Task: estimate the PBEsol result for Ge2NiRu2Si [P3m1] (at 6 GPa).
Answer: density of states within about 0.2 eV of the Fermi level 0.960 states/eV per atom

Task: estimate the PBEsol result for tungsten [Im-3m].
Answer: bulk modulus 327 GPa
Experiment gives it a bulk modulus of 310 GPa (bcc).

Task: estimate the PBE result for Ge4SiSn3 [Cm] (-1% biaxial strain in the (001) plane).
Answer: lattice constant a 15.60 Å, lattice constant b 4.251 Å, lattice constant c 7.426 Å, density 5.096 g/cm³, mean distance to the nearest neighbour 2.536 Å and shortest distance from Sn to its first shell of neighbours 2.597 Å

Task: estimate the LDA result for a two-dimensional (2D) nanosheet of chromium molybdenum oxide CrMoO6 (+1% biaxial strain in its plane) (remark: doubtful).
Answer: electron affinity 7.76 eV

Q: What does PBEsol give for MgCd2ZnO4 [Cm] (at 10 GPa)?
A: The longest distance from Zn to its first shell of neighbours is 1.979 Å and the change in volume is -7.477 %.

Q: What does LDA give for yttrium niobate [Cmmm] (at 12 GPa)?
A: The calculated band gap is 2.37 eV.
In the lab, YNbO4 (C2/c) at ambient pressure shows an optical gap of 4.4 eV (luminescence excitation spectrum).

Task: estimate the r2SCAN+D3(BJ) result for intermetallic Cu6GaSn [Pmm2].
Answer: density of states within about 0.2 eV of the Fermi level 0.269 states/eV per atom

Q: What does PBE give for Al2Si [I4/mmm]?
A: The volume is 15.7 Å³ per atom.

Task: estimate the LDA result for intermetallic MnAu [Pm-3m] (on the lattice of MnPd).
Answer: density of states within about 0.4 eV of the Fermi level 0.692 states/eV per atom and largest spin moment on one atom 3.236 μB
In experiments on unstrained MnAu (CsCl type, tetragonally distorted at room temperature, P4/mmm), the ordered moment is 4.6 μB (for Mn, extrapolated to 0 K).

Q: What does HSE03 give for GeMg3O6Zn2 [P3m1] (on the lattice of Mg3CdZn2O6)?
A: The calculated smallest direct gap is 1.950 eV.

Task: estimate the PBEsol result for delta2-molybdenum mononitride (+1.5% uniaxial strain along [0001]).
Answer: density of states within about 0.2 eV of the Fermi level 0.489 states/eV per atom, mean Fermi velocity 6.900 10⁵ m/s and uniaxial stress, positive in tension 10.35 GPa

Q: What does PET-MAD-S 1.6 (machine-learned potential) give for WZ indium phosphide (+1% uniaxial strain along [0001])?
A: The energy relative to the unstrained cell is 0.906 meV/atom and the uniaxial stress, positive in tension is 1.130 GPa.

Task: estimate the PBE+D3(BJ) result for the indium gallium selenide In3GaSe4 [P3m1] (+1% biaxial strain in the (10-10) plane).
Answer: energy relative to the unstrained cell 0.929 meV/atom and mean in-plane stress, positive in tension 0.524 GPa

Task: estimate the PET-OMat-S (machine-learned potential) result for CoCu [P-6m2].
Answer: shear modulus (Hill average) 65.24 GPa, Young's modulus (Hill average) 173.7 GPa, elastic constant C11 289.8 GPa, elastic constant C12 159.3 GPa, elastic constant C13 88.38 GPa and elastic constant C33 294.8 GPa

Q: What does AM05+U give for the lanthanum titanium aluminum oxide La3TiAl2O9 [P4/mmm]?
A: The net moment is 0.06 μB per atom.

Task: estimate the PBEsol result for Ce2Cl2MnN2 [I4/mmm] (+1% uniaxial strain along [001]).
Answer: mean transverse strain -0.136 %

Q: What does PBEsol give for Bi2Ga2InP [I-4m2] (+1.5% biaxial strain in the (001) plane)?
A: The strain normal to the (001) plane is -1.664 %.

Task: estimate the WC result for CuGaS2 [Pmm2].
Answer: volume 18.6 Å³ per atom
Experimentally, CuGaS2 (I-42d) has a volume of 18.72 Å³/atom (diffraction).

Task: estimate the PBEsol result for CMo3N3Ti [P3m1].
Answer: volume 9.8 Å³ per atom

Task: estimate the PBEsol result for the nickel indium antimonide Ni2InSb [P21] (at 6 GPa).
Answer: density of states within about 0.2 eV of the Fermi level 0.433 states/eV per atom

Task: estimate the r2SCAN result for delafossite CuAlO2 [R-3m].
Answer: calculated smallest direct gap 2.891 eV

Q: What does rev-vdW-DF2 give for Mo3S2Te6V [Pmm2] (+3% biaxial strain in the (010) plane)?
A: The lattice constant a is 3.555 Å, the lattice constant b is 13.47 Å, the lattice constant c is 6.148 Å, the density is 6.593 g/cm³, the mean distance to the nearest neighbour is 2.622 Å and the shortest distance from Te to its first shell of neighbours is 2.680 Å.

Task: estimate the PET-OMat-S (machine-learned potential) result for the magnesium zinc oxide MgZnO2 [Cm] (+2% uniaxial strain along [100]).
Answer: volume 12.4 Å³ per atom

Q: What does MACE-MPA-0 (machine-learned potential) give for BaTiO3 [Amm2] (-1.5% biaxial strain in the (010) plane)?
A: The energy relative to the unstrained cell is 5.691 meV/atom and the mean in-plane stress, positive in tension is -4.695 GPa.